Simulation summary

formula & symmetry & system & measured & method & remark & result \\
\hline
NaBVO$_{4}$ & No. 82 & - & - & EV93 & - & largest spin moment on one atom 0.951 μB \\
MnHfO$_{3}$ & No. 148 & - & - & PBEsol & - & volume 11.9 Å³/atom \\
La$_{2}$Pt$_{4}$ZnAg$_{3}$ & No. 21 & - & - & PBEsol & - & volume 19.8 Å³/atom \\
Li2BaSiO4 & I-42m & - & - & HSE06 & - & calculated smallest direct gap 6.472 eV \\
lithium niobite (LiNbO$_{2}$) & No. 160 & - & - & GW (G0W0 from HSE06) & - & calculated band gap 2.67 eV \\
RbIn4I5 & I4/m & +1.5% biaxial strain in the (001) plane & - & PET-OMAD-S (machine-learned potential) & - & lowest optical phonon at the zone centre (negative if imaginary) 11.03 cm⁻¹ \\
antifluorite magnesium methanide & - & (001) biaxial strain, ε = -1.5% & - & PBEsol & - & volume 12.9 Å³/atom \\
TiMoSi$_{3}$C$_{5}$ & No. 156 & (0001) biaxial strain, ε = +1% & - & HSE06 & - & density of states within about 0.2 eV of the Fermi level 0.211 states/eV per atom \\
K5AuBr4 & C2/m & - & - & WC & - & calculated band gap 3.42 eV \\
Cd$_{4}$ZnSTe$_{4}$ & No. 8 & - & - & PBEsol & - & energy of formation -0.43 eV/atom \\
cubic antiperovskite Mg$_{3}$NSb & - & (001) biaxial strain, ε = -1.6% & - & SevenNet-0 (machine-learned potential) & - & volume 16.6 Å³/atom \\
MgCdHg$_{2}$S$_{4}$ & No. 121 & - & - & PET-OMAD-S (machine-learned potential) & - & volume 24.4 Å³/atom \\
GaAl2N3 & P4/nmm & at 20 GPa & - & r²SCAN & - & lowest optical phonon at the zone centre (negative if imaginary) 168.1 cm⁻¹; mean lattice thermal conductivity at 300 K 43.99 W/(m K); lattice thermal conductivity across the c axis at 300 K 50.27 W/(m K); lattice thermal conductivity along the c axis at 300 K 31.44 W/(m K); mean lattice thermal conductivity at 300 K with a single isotope of each element 44.47 W/(m K) \\
L12 VPd$_{3}$ & - & (111) biaxial strain, ε = +1.6% & - & r²SCAN & not the ground state & density of states within about 0.2 eV of the Fermi level 0.883 states/eV per atom; mean Fermi velocity 2.957 10⁵ m/s; spin polarisation near the Fermi level 55.14 %; largest spin moment on one atom 1.810 μB; mean in-plane stress, positive in tension 5.176 GPa \\
MgGa & Cmcm & - & MgGa (I41/a): volume 19.16 Å³/atom (diffraction) & PBEsol & - & volume 18.9 Å³/atom \\
CuHg$_{2}$GaSe$_{4}$ & No. 121 & - & - & PET-OMAD-S (machine-learned potential) & - & elastic constant C44 27.66 GPa; Poisson's ratio (Hill average) 0.349; longitudinal speed of sound in a polycrystal 3.426 km/s; transverse speed of sound in a polycrystal 1.650 km/s; elastic Debye temperature 189.1 K \\
CsKAuP & No. 11 & pressurized to 2 GPa & - & r²SCAN & without LO-TO splitting & top optical phonon 325 cm-1 \\
LaCoH$_{6}$ & No. 166 & - & - & r²SCAN & - & volume 8.4 Å³/atom \\
LaPdGe$_{2}$Sn & No. 107 & - & - & PBEsol & - & lowest optical phonon at the zone centre (negative if imaginary) 62.56 cm⁻¹ \\
CuAl2-type Ta$_{2}$Ni & No. 140 & - & - & r²SCAN & - & lowest optical phonon at the zone centre (negative if imaginary) 80.48 cm⁻¹ \\
LiMgLaPd$_{2}$ & No. 119 & +0.8% strain applied along the [100] axis & - & PET-OMAD-S (machine-learned potential) & - & volume 19.9 Å³/atom \\
Au$_{4}$Si & No. 121 & - & - & r²SCAN & without LO-TO splitting & top optical phonon 314 cm-1 \\
Hf$_{3}$Au & No. 223 & - & - & PET-OMat-S (machine-learned potential) & - & lowest optical phonon at the zone centre (negative if imaginary) 69.76 cm⁻¹ \\
Mo2Ru & I4/mmm & - & - & rMS-RPBEl & - & volume 15.1 Å³/atom \\